Computed values

[MACE-MPA-0 (machine-learned potential)] LiAg2Al [P4/mmm], (001) biaxial strain, ε = +0.5%: mean atomic volume = 16.1 Å³/atom [measured: unstrained LiAg2Al (Fm-3m): volume = 15.74 Å³/atom (diffraction)]
[PET-OMAD-S (machine-learned potential)] CsAsI4 [Cmmm]: mean atomic volume = 48.4 Å³/atom